First-principles data

Compound & Space group & System & expt. & Theory & Remark & Highest-frequency Γ mode without LO–TO splitting [1/cm] \\
\hline
Cu4P2O9 & Pnma & - & - & MACE-MPA-0 (machine-learned potential) & without LO-TO splitting & 1064 \\
ordered MoS0.5Se1.5 & P3m1 & - & - & rev-vdW-DF2 & without LO-TO splitting & 424 \\
Sc6Te2S & C2/m & - & - & PET-OMat-S (machine-learned potential) & without LO-TO splitting & 366 \\
Sn6Ge5Pb & P3m1 & - & - & PET-MAD-S 1.6 (machine-learned potential) & without LO-TO splitting & 250 \\
SnGe2SiSe8 & P-4 & - & - & DFT (PBEsol) & without LO-TO splitting & 430 \\
YGeTaO6 & P4_2nm & - & - & SevenNet-0 (machine-learned potential) & without LO-TO splitting & 774 \\
Co2Ni13 & C2/m & - & - & PET-OMat-S (machine-learned potential) & without LO-TO splitting & 281 \\
MnTa4 & I4/m & - & - & HSE06 hybrid DFT & without LO-TO splitting & 259 \\
Cs2O (cesium oxide) & - & 2D slab & - & WC & without LO-TO splitting & 325 \\
RhHf3 & Pm-3n & - & - & BLYP & without LO-TO splitting & 199 \\
PdNb & P4/mmm & - & - & DFT (PBEsol) & without LO-TO splitting & 205 \\
Cu9In4 & P-43m & at 7.5 GPa & - & PET-OMAD-S (machine-learned potential) & without LO-TO splitting & 258 \\
CoNi3 & P4/nmm & - & - & EAM (force field) & without LO-TO splitting & 318 \\
TlHgF3 & Pm-3m & - & - & SevenNet-l3i5 (machine-learned potential) & without LO-TO splitting & 349 \\
In2PSb & P-4m2 & - & - & DFT (PBEsol) & without LO-TO splitting & 214 \\
GaZn2Au & P4/mmm & - & - & DFT (PBEsol) & without LO-TO splitting & 214 \\
Ga5Sb2AsS3 & Pmm2 & - & - & DFT (PBEsol) & without LO-TO splitting & 402 \\
Cd3Hg3SSe5 & P3m1 & - & - & DFT (PBEsol) & without LO-TO splitting & 261 \\
AlGaPd2Li4 & P-6m2 & - & - & PET-OMat-S (machine-learned potential) & without LO-TO splitting & 388 \\
MoVGe3As & Cm & - & - & MACE-MPA-0 (machine-learned potential) & without LO-TO splitting & 227 \\
NbCoMnSi2 & I-4m2 & - & - & MACE-MPA-0 (machine-learned potential) & not the ground state; without LO-TO splitting & 473 \\
BaAu3Cu2 & P6/mmm & - & - & HSE06 hybrid DFT & without LO-TO splitting & 197 \\
wurtzite InP & P63mc & - & InP (zinc blende, F-43m): highest zone-centre phonon = 305 cm⁻¹ (single crystal, 300 K, Raman scattering) & PET-OMat-S+D3(BJ) (machine-learned potential) & without LO-TO splitting & 327 \\
ZrHfCd2N4 & P2/m & - & - & HSE06 hybrid DFT & without LO-TO splitting & 639 \\